Calculated properties

Compound	Symmetry	Theory	Result	experiment
γ-CuBr	-	r2SCAN	mean atomic volume 22.6 A^3/atom	volume = 23.09 Å³/atom (diffraction)
RuSb2Te	P-1, no. 2	r²SCAN+rVV10	mean atomic volume 25.1 A^3/atom	-
AuHoSi	P6_3mc, no. 186	r2SCAN	calculated density 10.68 g/cc; energy relative to the most stable decomposition products -18 meV/atom; D(EF) 0.39 per eV per atom	-
Ca2H3Br	P-3m1, no. 164	derived from HSE06, and from the study of doping limits (r²SCAN, against HSE06's band edges)	energy span from the hole-doping limit to the electron-doping limit 0.96 eV	-